1. Cs2F6Sn in Fm-3m: r2SCAN meta-GGA static dielectric constant 6
2. NiSiW in Amm2, under 3 GPa: DFT (PBE) density of states N(E) averaged over approximately E_F ± 0.4 eV 0.586 states/eV per atom
3. BiMnRb in P4/nmm: DFT-LDA maximum local spin moment 4.045 Bohr magnetons [observed: ordered moment = 4.24 μB (powder, for Mn, 4.2 K, neutron diffraction)]
4. PbSeSnTe in R3m, (0001) biaxial strain, ε_∥ = -3.6%, ε_⊥ = 0: DFT (PBEsol) (remark: without LO-TO splitting) highest Γ-point phonon frequency 134 cm-1